* Cu2HgSiSe2S2 [Fmm2], F on Se's site: r2SCAN with HSE06 band edges (remark: further charges may be stable) (+1/-1) thermodynamic transition level above the valence band edge 1.30 eV, (+1/-1) thermodynamic transition level below the conduction band edge 0.02 eV
* beta-gallium monotelluride, selenium at the tellurium position, under the most favorable growth conditions for the defect: r2SCAN+rVV10 with HSE06 band edges E<sub>form</sub> (E<sub>F</sub> at midgap) 0.10 eV
* (10-1) monoclinic BaIn<sub>2</sub>P<sub>2</sub> surface [P2<sub>1</sub>/m, monoclinic], In termination above 2 P: r2SCAN+rVV10 γ<sub>surf</sub> 0.73 J m-2
* tuite (tricalcium orthophosphate), oxygen interstitial, under the most favorable growth conditions for the defect: r2SCAN with HSE06 band edges (remark: further charges may be stable) defect formation energy at the valence band maximum (q = +1) 2.06 eV, defect formation energy at the valence band maximum (q = 0) 3.41 eV, defect formation energy at the valence band maximum (q = -1) 6.78 eV, defect formation energy at the valence band maximum (q = -2) 9.63 eV
* (001) tetragonal SrCuF<sub>4</sub> surface [I4/mcm, tetragonal], half a layer of Cu termination above 2 F, from the bulk band edges: r²SCAN VBM depth below vacuum 7.86 eV
* tetragonal CsRb<sub>2</sub>CdH<sub>5</sub> [I4/mcm, tetragonal], lithium at the cadmium position: r2SCAN with HSE06 band edges (remark: further charges may be stable) (+1/-1) thermodynamic transition level above the valence band edge 1.50 eV, (+1/-1) thermodynamic transition level below the conduction band edge 2.29 eV
* (101) perovskite strontium tantalum oxynitride surface, half a layer of SrN termination above O, from the bulk band edges: r²SCAN VBM depth below vacuum 4.90 eV
* Bi<sub>2</sub>Te<sub>2</sub>Se<sub>0.733</sub>S<sub>0.267</sub> [R-3m, rhombohedral], random substitutional alloy: HSE calculated electronic band gap 0.71 eV
* (10-11) rhombohedral Sc<sub>2</sub>AsS surface [R-3m, rhombohedral], Sc termination above As: r²SCAN vacuum work function 3.09 eV
* bixbyite diindium trioxide, gallium at the indium position paired with carbon at the oxygen position: HSE (remark: C_O–Ga_In(+6) may not be converged; shallow levels aren't counted) maximum stable charge 6 e
* cubic yttrium sesquioxide [Ia-3, cubic], zirconium at the yttrium position paired with silicon at the yttrium position: HSE binding energy E<sub>b</sub> (> 0 is attractive) for Fermi level at the host's own trapped hole's level -0.24 eV, binding energy E<sub>b</sub> (> 0 is attractive) for E<sub>F</sub> = E<sub>v</sub> + E<sub>g</sub>/2 -0.07 eV, binding energy E<sub>b</sub> (> 0 is attractive) for neutral defects 1.33 eV
* La4Pd10In21 [C2/m], (001) surface, ending in half a plane of In over In: r²SCAN vacuum work function 4.17 eV
* (110) cubic InAl<sub>3</sub>As<sub>4</sub> surface [P-43m, cubic], InAlAs<sub>2</sub> termination above As, from the bulk band edges: HSE CBM depth below vacuum 3.44 eV
* SmMoO4F [P21/c], (10-2) surface, ending in O over F and 2 O, from the bulk band edges: r²SCAN (remark: 4f levels left out) VBM depth below vacuum 8.05 eV
* Sr3WN4 [Pmn21], Nb on W's site: r2SCAN with HSE06 band edges unpaired-spin count for q = +2 1, unpaired-spin count for q = 0 1, unpaired-spin count for q = -1 0.00
* tetragonal BaSr<sub>3</sub>Pt [I4mm, tetragonal]: r2SCAN+rVV10 minimum strontium–platinum bond distance d<sub>min</sub> 2.96 Å, minimum barium–platinum bond distance d<sub>min</sub> 3.02 Å
* tetragonal K<sub>2</sub>PdCl<sub>4</sub> (potassium chloropalladite) [P4/mmm, tetragonal], (111) slab, Cl termination above K<sub>2</sub>PdCl<sub>2</sub>, from the bulk band edges: HSE VBM depth below vacuum 7.22 eV
* barium bismuth iridium oxide Ba3BiIr2O9 [No. 15]: r²SCAN cell volume per atom 15.1 Å³ per atom [lab value: volume 15.18 Å³/atom (diffraction)]
* monoclinic zirconium(IV) oxide, interstitial hydrogen atom paired with a zirconium-site vacancy: r²SCAN metastable (-1/-2) thermodynamic transition level above the valence band edge 1.25 eV, metastable (-2/-3) thermodynamic transition level above the valence band edge 0.75 eV
* monoclinic MgZn<sub>2</sub>Te<sub>3</sub> [Cc, monoclinic], zinc on the tellurium site, crystallographic site 4a located at 0.37, 0.24, 0.63: r2SCAN+rVV10 with HSE06 band edges (+2/+1) thermodynamic transition level above the valence band edge 0.84 eV, (+2/+1) thermodynamic transition level below the conduction band edge 1.75 eV, (+1/0) thermodynamic transition level above the valence band edge 0.95 eV, (+1/0) thermodynamic transition level below the conduction band edge 1.63 eV, (0/-1) thermodynamic transition level above the valence band edge 1.62 eV, (0/-1) thermodynamic transition level below the conduction band edge 0.96 eV
* (110) tetragonal Ba<sub>8</sub>As<sub>5</sub>Se surface [I-4, tetragonal], Se termination above Ba: r2SCAN+rVV10 vacuum work function 4.05 eV
* fresnoite (Ba<sub>2</sub>TiSi<sub>2</sub>O<sub>8</sub>), self-trapped hole polaron: r²SCAN E<sub>trap</sub> 0.80 eV, height of the level above the top of the valence band 2.08 eV, lattice deformation energy 1.28 eV, hopping barrier 0.12 eV
* (100) cubic NbCoRuZn surface [F-43m, cubic], half a layer of NbZn termination above CoRu: r²SCAN γ<sub>surf</sub> 2.89 J m-2
* (101) tetragonal Ti<sub>4</sub>VRh<sub>3</sub> surface [I4/mmm, tetragonal], Ti termination above Rh and Ti: r²SCAN vacuum work function 3.82 eV